crystal; space group; case; measured; theory; remark; result
SnSeTe; C2/m; (110) surface, 3.8 Å film; -; HSE12s+SOC; -; calculated smallest direct gap 2.047 eV
tetragonal In2B25P27; I-4m2, #119; middle pair; -; DFT-PBEsol; -; interaction energy of the pair (negative for attraction) -0.760 eV
cubic VCo; Pm-3m, #221; (110) surface, t_film = 10.1 Å; -; DFT (r2SCAN); doubtful; surface energy 2.8 J/m²
tetragonal AlAg2BO4; I-4, #82; (100) surface, t_film = 12.0 Å; -; HSE12s; -; calculated smallest direct gap 2.764 eV
monoclinic Sb2AsS2; C2/m, #12; Ni_Sb (3-fold site), 1 of 12 replaced; -; PBEsol+DMFT; -; "largest lasting moment of a d shell in the paramagnet 0.088 μB; largest instantaneous moment of a d shell 0.832 μB"
tetragonal NiPt2Cr; P4/mmm, #123; W_Cr, doped with 25% tungsten; -; HISS; -; "density of states within about 0.4 eV of the Fermi level 0.274 states/eV per atom; spin polarisation near the Fermi level 30.75 %; net spin moment of the cell 15.42 μB; largest spin moment on one atom 3.930 μB"
monoclinic HgCd3S3Se; Cm, #8; (010) surface, t_film = 8.4 Å; -; HSEsol; doubtful: it includes the strain energy of another functional's geometry; surface energy 0.3 J/m²
tetragonal TiHf4CN4; I4/m, #87; neutral C_N, calculated in a cell of 30 atoms; -; DFT-PBEsol; -; density of states within about 0.4 eV of the Fermi level 0.295 states/eV per atom
monoclinic La4SbP2Se; P2/m, #10; neutral P_i, calculated in a cell of 32 atoms; -; DFT (r2SCAN); -; largest shift of a host atom 0.260 Å
monoclinic MnCrSe4; P2/m, #10; two-dimensional crystal, number of layers: 1; -; rVV10; -; cleavage energy 0.5 J/m²
orthorhombic IrRuO4; Cmmm, #65; -; -; SevenNet-l3i5 (machine-learned potential); -; "shear modulus (Hill average) 73.59 GPa; Young's modulus (Hill average) 201.4 GPa; Poisson's ratio (Hill average) 0.369; longitudinal speed of sound in a polycrystal 6.258 km/s; transverse speed of sound in a polycrystal 2.855 km/s; elastic Debye temperature 431.4 K"
monoclinic NbVO4; C2/m, #12; (110) surface, t_film = 11.0 Å; -; DFT-PBEsol; -; calculated band gap 0.0 eV
HfFeRhAl; F-43m; (110) surface, 4.3 Å film; -; hybrid DFT (HSE06); -; "density of states within about 0.2 eV of the Fermi level 0.415 states/eV per atom; spin polarisation near the Fermi level -25.74 %; largest spin moment on one atom 2.601 μB"
MnNi5; Cmmm; (010) surface, 10.5 Å film; -; hybrid DFT (HSE06); -; calculated band gap 0.0 eV
cubic ZnRhZrMg; F-43m, #216; neutral Zr_Zn, calculated in a cell of 32 atoms; -; DFT (r2SCAN); -; "mean outward shift of the defect site's first shell of neighbours 0.071 Å; largest shift of a host atom 0.110 Å"
orthorhombic Zn4CoZr; Pmma, #51; neutral V_Zn (next to 2 Co), calculated in a cell of 24 atoms; -; DFT (r2SCAN); -; density of states within about 0.4 eV of the Fermi level 0.543 states/eV per atom
orthorhombic Sc3Se2; Pnma, #62; W_Sc (site 2 of 3), 1 of 24 replaced; -; DFT-PBEsol; -; substitution energy 3.2 eV
rhombohedral Zr2Hf4C5; R-3m, #166; Sc_Hf (site 1 of 2), 1 of 12 replaced; -; DFT-PBEsol; -; substitution energy -0.1 eV
triclinic TiNb2Ta3C6; P-1, #2; B_C (next to 2 Nb, 3 Ta and 1 Ti), 1 of 12 replaced; -; AM05; -; density of states within about 0.4 eV of the Fermi level 0.338 states/eV per atom
monoclinic CuHf2Ge; P21/m, #11; (110) surface, t_film = 9.0 Å; -; HSEsol; -; work function 4.9 eV
tetragonal BiHg2Ba2K2Sb; P-4m2, #115; -; -; hybrid DFT (HSE06); -; "hole mass (harmonic mean over directions) 0.301 m_e; energy of mixing from KBaHgBi and KBaHgSb in the F-43m structure 0.147 meV/atom"
monoclinic V2W2S2Te5Se; Cm, #8; -; -; HSE06+D3(BJ); -; calculated band gap 0.0 eV
monoclinic Ta2FeO6; C2/m, #12; (010) surface, t_film = 3.8 Å; -; r²SCAN+rVV10; -; largest spin moment on one atom 3.410 μB
rutile VO2; -; (001) surface, t_film = 4.2 Å; -; DFT (r2SCAN); -; largest spin moment on one atom 0.916 μB
tetragonal Sn2GaAu7Sb2; I4/mmm, #139; neutral Ga_Au (10-fold site), 24-atom simulation cell, with respect to the elemental phases; -; r²SCAN+SOC; doubtful: it includes the strain energy of another functional's geometry; formation energy 0.0 eV
tetragonal GdSF; P4/nmm, #129; As_S, 1 of 8 replaced; undoped GdSF (P4/nmm): band gap 2.53 eV (optical absorption edge); DFT (r2SCAN); doubtful; calculated widest gap near the Fermi level 0.387 eV
Ag2PbBr4; C2/m; (110) surface, 8.5 Å film; -; HSE03; doubtful: it includes the strain energy of another functional's geometry; surface energy 0.1 J/m²
Mg2AgAlS4; I-42m; Cu substituting for Mg, 1 in 10; -; r²SCAN+D3(BJ)-ATM; -; "net spin moment of the cell 1 μB; largest spin moment on one atom 0.385 μB"
Ti2RuCoSi2; Pmn21; -; -; HSEsol; -; calculated band gap 0.0 eV
Y6Se2S3; C2/m; Hf substituting for Y (next to 6 S), 1 in 18; -; DFT (r2SCAN); -; "lattice constant a 6.762 Å; lattice constant b 3.907 Å; lattice constant c 19.55 Å; mean distance from the doped site to its 6 nearest neighbours 2.660 Å; change in volume per atom -1.258 %"
tetragonal Al4Ni2CoTi; P4/mmm, #123; Hf_Ti, 1 of 4 replaced; -; DFT (LDA); doubtful: it includes the strain energy of another functional's geometry; substitution energy 0.5 eV
Sc2Ti2Sn2O; I4/mmm; (100) surface, 6.2 Å film; -; hybrid DFT (HSE06); -; calculated band gap 0.0 eV